Within hybrid DFT (HSE06), orthorhombic PtNiZr2 [Pmc21] is found to have an E_f of -0.84 eV/atom.

Within PET-OMAD-S+D3(BJ) (machine-learned potential), tetragonal Ba4AsTe2Br [I4/mmm] (on the lattice of Ba4SbTe2Br) is found to have a bulk elastic modulus of 28 GPa.

Within hybrid DFT (HSE06), trigonal Ta2FeBa3O9 [P-3m1] (+3% biaxial strain in the (0001) plane, other dimensions held) is found to have a maximum local spin moment of 3.712 Bohr magnetons.

monoclinic Ga2AgCuW4 [Pm] (+3% biaxial strain in the (001) plane, other dimensions held) was studied in optPBE-vdW, where its DOS within ~0.2 eV of EF equals 0.443 states/eV per atom.

rhombohedral MoBaH6 [R-3m] was studied in DFT (PBEsol), where its atomic volume equals 10.5 A^3/atom.

Within r²SCAN+rVV10, 9R-ZnS [R3m] is found to have a me* of 0.19 m_e. In experiments on ZnS (phase not stated), the electron mass is 0.28 m_e (300 K).

Within hybrid DFT (HSE06), trigonal Ba3SSe2 [P-3m1] (+2% biaxial strain in the (11-20) plane, other dimensions held) is found to have a calculated minimum vertical band gap of 3.142 eV, an energy difference ΔE with respect to the unstrained lattice of 7.595 meV per atom and a half-trace of the in-plane stress tensor (compression negative) of 1.719 GPa.

Within RPA@r²SCAN, ScNi4Cu [F-43m] (remark: doubtful: it includes the strain energy of another functional's geometry) is found to have an E_f of -0.29 eV/atom.

Within DFT (r2SCAN), FePt2Pd6 [C2/m] is found to have a magnetization M of 0.64 Bohr magnetons per atom.

Within hybrid DFT (HSE06), tetragonal GaTa4B [P4/mcc] is found to have a DOS within ~0.4 eV of EF of 0.369 states/eV per atom.

Within DFT (r2SCAN), rhombohedral Ga4AlNAs4 [R3m] is found to have an E_f of -0.37 eV/atom.

Cu2MgCl4 [Aem2] was studied in BEEF-vdW (remark: doubtful: this method may have relaxed the cell to another structure than the given one), where its E_f equals -1.12 eV/atom.

Within DFT (r2SCAN), orthorhombic Al8Cu3NiRu4 [Amm2] (+0.5% biaxial strain in the (010) plane) is found to have a DOS within ~0.4 eV of EF of 0.319 states/eV per atom, an energy difference ΔE with respect to the unstrained lattice of 0.567 meV per atom and a half-trace of the in-plane stress tensor (compression negative) of 1.523 GPa.

cubic CoFe4Hf [F-43m] was studied in hybrid DFT (HSE06), where its magnetization M equals 2.08 Bohr magnetons per atom.

tetragonal WNbNaO6 [P-421m] (+1% biaxial strain in the (001) plane, other dimensions held) was studied in DD-RSH-CAM, where its calculated band-gap energy equals 4.94 eV.

Pb2HfZrO6 [Fm-3m] (on the lattice of Pb2HfTiO6) was studied in hybrid DFT (HSE06), where its calculated minimum vertical band gap equals 3.476 eV and its harmonic mean of the directional hole effective masses equals 0.425 m_e.

Within DFT (r2SCAN), MgCd2Sn2Se5 [R3m] (R3m order with 20% unlike pairs) is found to have an atomic volume of 24.2 A^3/atom.

orthorhombic InCo2Sr2 [Immm] (spins ferromagnetic) was studied in DFT (r2SCAN), where its lattice constant a equals 4.406 Å, its lattice parameter b equals 5.731 Å, its unit cell dimension c equals 10.03 Å, its crystal density equals 5.352 g/cm^3 and its average nearest-neighbor distance ⟨dNN⟩ equals 2.773 Å.

Within r²SCAN+D3(BJ), tetragonal Nb5O2 [I4/mmm] is found to have an E_f of -1.12 eV/atom.

cubic Cu4AgNb [F-43m] was studied in PBEsol+SOC, where its calculated band-gap energy equals 0.00 eV.

Within rSCAN, K2InBiI6 [R3] (remark: doubtful: it includes the strain energy of another functional's geometry) is found to have an E_f of -1.11 eV/atom.

Within PET-OMat-S+D3(BJ) (machine-learned potential), triclinic C16H22O8 [P-1] is found to have an atomic volume of 9.2 A^3/atom. In the lab, it shows a volume of 9.77 Å³/atom (293 K, diffraction).

Within PET-MAD-S 1.6 (machine-learned potential), orthorhombic Cu2MgO3 [Pmmn] is found to have an atomic volume of 9.9 A^3/atom. Experimentally, Cu2MgO3 (Pmmn) has a volume of 9.94 Å³/atom (diffraction).

LiSr2AgP2 [P-6m2] was studied in SOGGA11, where its lowest ω_opt(Γ) (< 0 if imaginary) equals -143.7 cm⁻¹.

orthorhombic SnLi3Sr4 [Pmm2] was studied in DFT (LDA), where its DOS within ~0.2 eV of EF equals 0.852 states/eV per atom.

Within DFT (LDA), TiMoReTe6 [P3m1] is found to have a calculated band-gap energy of 0.00 eV.

rhombohedral Sb2S3 [R-3c] (on the lattice of Sb2Se3) was studied in PBE0, where its calculated band-gap energy equals 2.38 eV. In the lab, unstrained Sb2S3 (stibnite, Pnma) shows a band gap of 1.72 eV.

orthorhombic TaB [Cmcm] was studied in hybrid DFT (HSE06), where its calculated band-gap energy equals 0.00 eV. In the lab, it shows a band gap of 0 eV (a metal, no gap).

tetragonal Sc4Sb2PTe [P4/mmm] was studied in DFT (PBEsol), where its atomic volume equals 22.9 A^3/atom.

gamma-tungsten oxide (W18O49) was studied in DFT (r2SCAN), where its shortest center-to-vertex distance in the W coordination polyhedron equals 1.778 Å and its longest center-to-vertex distance in the W coordination polyhedron equals 2.102 Å.

monoclinic CdCuF5 [C2/m] was studied in MS1 (remark: doubtful: it includes the strain energy of another functional's geometry), where its E_f equals -1.72 eV/atom.

hexagonal Sn3Pd2Hf3 [P-62m] was studied in PET-MAD-S 1.6 (machine-learned potential) (remark: without LO-TO splitting), where its top zone-centre optical mode equals 190 cm⁻¹.